silver chromium diselenide (space group No. 160) / r²SCAN / highest vibration at Γ, without the longitudinal shift: 285 cm⁻¹ / share of the strongest infrared line in the strength of all: 78 % / strength of the strongest infrared line: 443 km/mol per formula unit / strength per volume of all the infrared lines: 6.73 km/mol per Å³ / frequency of the strongest infrared line: 250 cm⁻¹ [measured: highest zone-centre phonon 263.7 cm⁻¹ (single crystal, in the basal plane, 14 K, infrared reflectivity)]